First-principles data

As measured, GeTe (Fm-3m) has a volume of 27.16 Å³/atom (diffraction).
Q: What does PBEsol give for rock-salt GeTe?
A: The atomic volume is 25.7 Å³/atom.

Q: What does MACE-MPA-0 (machine-learned potential) give for rhombohedral Ni3SO6 [R3] ((0001) in-plane biaxial strain of +0.75%) (remark: not the ground state)?
A: The atomic volume is 9.5 Å³/atom.

Task: estimate the r2SCAN result for tetragonal ordered AgCl0.8Br0.2 [I4/mmm].
Answer: atomic volume 21.9 Å³/atom

Q: What does r2SCAN give for AlS [I4/mcm] (at 2 GPa)?
A: The atomic volume is 20.0 Å³/atom.

Task: estimate the SevenNet-l3i5 (machine-learned potential) result for orthorhombic ordered Hf0.5Zr0.5VSi2 [Pmm2] (5 GPa) (remark: doubtful: it relaxed to a cell whose proportions differ from the given one's by over 8%).
Answer: atomic volume 15.2 Å³/atom

Task: estimate the PBE result for rhombohedral ordered PbS0.25Se0.5Te0.25 [R3m] ((0001) in-plane biaxial strain of +1%).
Answer: atomic volume 30.8 Å³/atom

Q: What does optB88-vdW give for tetragonal ordered InP0.5As0.5 [P-4m2] (2 GPa)?
A: The atomic volume is 27.0 Å³/atom.

In the lab, unstrained Ca2Ge (P63mc) shows a volume of 31.39 Å³/atom (diffraction).
Q: What does PET-OMat-S (machine-learned potential) give for Ca2Ge [Fm-3m] (+1.5% biaxial strain in the (001) plane)?
A: The atomic volume is 32.0 Å³/atom.

Q: What does PET-OMat-S (machine-learned potential) give for monoclinic HfWGe2Si2 [C2]?
A: The atomic volume is 15.7 Å³/atom.

Task: estimate the PET-OMAD-S (machine-learned potential) result for monoclinic CSi2N4 [P2_1/m].
Answer: atomic volume 9.0 Å³/atom

Task: estimate the PBE result for orthorhombic WRuO4 [Pmmm].
Answer: atomic volume 11.1 Å³/atom

Task: estimate the optB88-vdW result for monoclinic ordered Cd0.75Zn0.25S [Cm].
Answer: atomic volume 24.6 Å³/atom

Task: estimate the GFN1-xTB (tight binding) result for trigonal ordered Sn0.5Ge0.5 [P3m1].
Answer: atomic volume 28.4 Å³/atom

Task: estimate the r2SCAN result for tetragonal Sr2TiNbO6 [P4/mmm] ((001) in-plane biaxial strain of +3%).
Answer: atomic volume 13.1 Å³/atom

Task: estimate the PET-OMat-S (machine-learned potential) result for monoclinic ZrTi5N6 [C2/m].
Answer: atomic volume 10.1 Å³/atom

Q: What does PET-MAD-S 1.6 (machine-learned potential) give for orthorhombic W2CoPt [Pmm2] (4 GPa)?
A: The atomic volume is 14.0 Å³/atom.

In the lab, unstrained TaNO (P21/c) shows a volume of 10.66 Å³/atom (diffraction).
Task: estimate the r2SCAN result for β-TaNO [P2_1/c] (-1.2% [001] uniaxial strain).
Answer: atomic volume 10.7 Å³/atom

Q: What does PET-OMAD-S (machine-learned potential) give for Li2BC2 [I4/mmm]?
A: The atomic volume is 9.5 Å³/atom.

Q: What does PET-OMat-S+D3(BJ) (machine-learned potential) give for rhombohedral ordered In0.75Ga0.25Se0.5S0.5 [R3m] ((0001) in-plane biaxial strain of -1.5%)?
A: The atomic volume is 26.0 Å³/atom.

As measured, V2O5 (Pmmn) at ambient pressure has a volume of 12.91 Å³/atom (diffraction).
Task: estimate the PET-OMat-S (machine-learned potential) result for V2O5 [I4/mmm] (at 2.5 GPa).
Answer: atomic volume 15.7 Å³/atom

Task: estimate the MEAM (force field) result for rhombohedral CoPd [R-3m] (+1.5% [0001] uniaxial strain).
Answer: atomic volume 13.2 Å³/atom

Q: What does r2SCAN+rVV10 give for tetragonal ordered AlP0.5As0.5 [P-4m2]?
A: The atomic volume is 21.5 Å³/atom.

Q: What does r2SCAN give for Sn2SiN4 [Fd-3m]?
A: The atomic volume is 11.4 Å³/atom.

As measured, IrSi (Pnma) at ambient pressure has a volume of 13.99 Å³/atom (diffraction).
Q: What does r2SCAN give for orthorhombic IrSi (10 GPa)?
A: The atomic volume is 13.6 Å³/atom.

Task: estimate the MACE-MPA-0 (machine-learned potential) result for Mg2Sc [P63/mmc].
Answer: atomic volume 23.6 Å³/atom

Q: What does MACE-MPA-0 (machine-learned potential) give for tetragonal NaNdBiI [P4/mmm]?
A: The atomic volume is 34.8 Å³/atom.

Q: What does PET-MAD-S 1.6+D3(BJ) (machine-learned potential) give for trigonal ordered In0.5Ga0.5S0.25Se0.75 [P3m1] (+1.5% [1-100] uniaxial strain)?
A: The atomic volume is 26.1 Å³/atom.

Q: What does PET-OMat-S (machine-learned potential) give for Mg5HgS6 [P3m1]?
A: The atomic volume is 23.7 Å³/atom.

Task: estimate the SevenNet-0 (machine-learned potential) result for monoclinic Al2GeSiO7 [Cm] ((001) in-plane biaxial strain of +0.5%).
Answer: atomic volume 10.8 Å³/atom

Q: What does PET-MAD-S 1.6 (machine-learned potential) give for trigonal CsAu3O2 [P-3m1] ((10-10) in-plane biaxial strain of -2.25%) (remark: doubtful: it relaxed to a cell whose proportions differ from the given one's by over 8%)?
A: The atomic volume is 24.6 Å³/atom.

In experiments on unstrained ZrSiO4 (I41/a), the volume is 10.09 Å³/atom (diffraction).
Task: estimate the SevenNet-0+D3(BJ) (machine-learned potential) result for scheelite-type ZrSiO4 ((001) in-plane biaxial strain of +0.5%).
Answer: atomic volume 10.0 Å³/atom

Q: What does PBE give for trigonal ordered CrW0.5Mo0.5N2 [P3m1] ((0001) in-plane biaxial strain of +1.6%)?
A: The atomic volume is 9.4 Å³/atom.